Calculated properties

vanadium pentoxide (Fdd2) | DFT-PBEsol (remark: without LO-TO splitting) | highest optical phonon frequency at Γ 1062 cm⁻¹ [observed: V2O5 (layered V2O5 (PDF 41-1426), Pmmn): highest zone-centre phonon 996 cm⁻¹ (powder, operando Raman spectroscopy)]
Ca₂Mg₂AsS₂Cl (Imm2), constrained to the Ca₂Mg₂AsSe₂Cl lattice | DFT-r2SCAN (remark: without LO-TO splitting) | highest optical phonon frequency at Γ 286 cm⁻¹
In2Ge2O7 (C2/m), on the lattice of Y2Ge2O7 | r²SCAN+D3(BJ) (remark: without LO-TO splitting) | highest optical phonon frequency at Γ 959 cm⁻¹
Cu4SnGeS6 (Cm), +1% biaxial strain in the (100) plane | DFT-r2SCAN (remark: without LO-TO splitting) | highest optical phonon frequency at Γ 368 cm⁻¹